## TiAl3-type Ni3Ta, biaxially strained by -2.4% in the (001) plane
DFT (r2SCAN) results
V/N: 11.7 Å^3/atom
experimental value: unstrained Ni3Ta (I4/mmm): volume = 12.26 Å³/atom (diffraction)

## In2GaAlAs4 [P3m1], on the lattice of In2GaAlP4
hybrid DFT (HSE06) results
softest optical mode frequency at q = 0 (negative if unstable): 28.23 cm^-1

## rhombohedral PbCsBr3 [R-3c], biaxially strained by +1.5% in the (0001) plane
DFT (r2SCAN) results
V/N: 41.3 Å^3/atom
experimental value: unstrained PbCsBr3 (Pnma): volume = 39.83 Å³/atom (diffraction)

## tetragonal Pt4Rh3Ru [P4/mmm]
DFT (PBEsol) results
V/N: 14.5 Å^3/atom

## trigonal In4NPAs2 [P3m1], biaxially strained by +3% in the (10-10) plane
DFT (r2SCAN) results
remark: without LO-TO splitting
highest-frequency Γ mode without LO–TO splitting: 478 cm^-1

## trigonal ZrLiKF6 [P312]
DFT (PBEsol) results
VRH shear modulus G: 12.19 GPa
Young's modulus (Voigt–Reuss–Hill average): 31.55 GPa
c11: 49.55 GPa
c12: 22.26 GPa
c13: 15.66 GPa

## orthorhombic FeV2 [Fddd]
DFT (r2SCAN) results
remark: without LO-TO splitting
highest-frequency Γ mode without LO–TO splitting: 340 cm^-1

## rhombohedral ScC3O6H3 [R3m]
DFT (r2SCAN) results
remark: doubtful
directionally averaged hole effective mass (harmonic mean): 1.495 m₀

## CaYPt2 [Amm2]
PET-MAD-S 1.6 (machine-learned potential) results
remark: without LO-TO splitting
highest-frequency Γ mode without LO–TO splitting: 217 cm^-1

## triclinic Ta2Cs2TeSSe4 [P1]
DFT (r2SCAN) results
bulk modulus K: 16 GPa

## orthorhombic Cs2SI3ClBr2 [Fmm2]
HLE17 results
calculated E_g: 1.08 eV

## hexagonal InZr3 [P63/mmc]
PET-OMAD-S (machine-learned potential) results
VRH shear modulus G: 41.72 GPa
Young's modulus (Voigt–Reuss–Hill average): 109.8 GPa
c11: 154.2 GPa
c12: 79.07 GPa
c13: 63.36 GPa
c33: 174.0 GPa

## tetragonal Sb4AlNAs4 [I-4], uniaxially strained by +1% along [110], zero transverse strain
PET-OMAD-S (machine-learned potential) results
remark: without LO-TO splitting
highest-frequency Γ mode without LO–TO splitting: 375 cm^-1

## YPdGa6 [P4/mmm]
DFT (PBEsol) results
bulk modulus K: 89 GPa

## ScSeF [C2/m]
rVV10 results
calculated lowest direct bandgap: 1.612 eV

## orthorhombic AlGa3P3As [Pmm2]
PBEsol+D3 results
calculated E_g: 1.32 eV

## tetragonal Al3In2As5 [I-4m2]
r²SCANh results
calculated lowest direct bandgap: 1.915 eV

## rhombohedral GaInCdSiO6 [R3]
HLE16 results
electron effective mass m*: 0.30 m₀

## trigonal Rh9Ta2Zr [P-3m1]
r²SCAN+SOC results
V/N: 14.7 Å^3/atom

## orthorhombic ZnBa2As2 [Ibam]
WC results
ΔH_f: -0.96 eV atom⁻¹

## monoclinic SbTeSe [C2/m]
PET-OMAD-S (machine-learned potential) results
ΔH_f: -0.13 eV atom⁻¹

## tetragonal NbTiSr2O6 [I4/m], [110] axis strained uniaxially by +1%
AM05 results
calculated E_g: 0.00 eV

## K2CaBr4 [C2/m]
DFT (r2SCAN) results
ΔH_f: -2.23 eV atom⁻¹

## orthorhombic SnSi2 [Imma], biaxially strained by -1.5% in the (001) plane
DFT (PBEsol) results
density of states within about 0.2 eV of the Fermi energy: 0.172 states/eV per atom
ΔE vs. the undeformed cell: 3.542 meV per atom
mean biaxial stress (tension positive): -1.431 GPa

## tetragonal GaAgBe2Se4 [I-42m]
MACE-MPA-0+D3(BJ) (machine-learned potential) results
bulk modulus K: 67 GPa

## Pd7Ga [Fm-3m]
SOGGA results
softest optical mode frequency at q = 0 (negative if unstable): 68.20 cm^-1

## orthorhombic Sn3GeC4 [Amm2]
DFT (r2SCAN) results
average high-frequency dielectric constant: 8.586
directionally averaged long-wavelength refractive index: 2.930

## orthorhombic GaKS3 [Cmc21]
DFT (r2SCAN) results
ΔH_f: -0.50 eV atom⁻¹

## tetragonal Ni2SrB2N [I4/mmm]
AM05 results
V/N: 11.0 Å^3/atom

## C [R-3m], +2.4% uniaxial strain along [0001]
DFT-LDA results
remark: doubtful: the k-mesh, or the interpolation on it, may be too coarse; without LO-TO splitting
highest-frequency Γ mode without LO–TO splitting: 1613 cm^-1
experimental value: unstrained C (diamond, Fd-3m): highest zone-centre phonon = 1332 cm⁻¹ (single crystal, Raman)

## tetragonal Sn2CsF5 [I4/mmm]
DFT (PBEsol) results
V/N: 18.7 Å^3/atom

## rhombohedral Na2KSb [R3m]
DFT (PBEsol) results
remark: without LO-TO splitting
highest-frequency Γ mode without LO–TO splitting: 195 cm^-1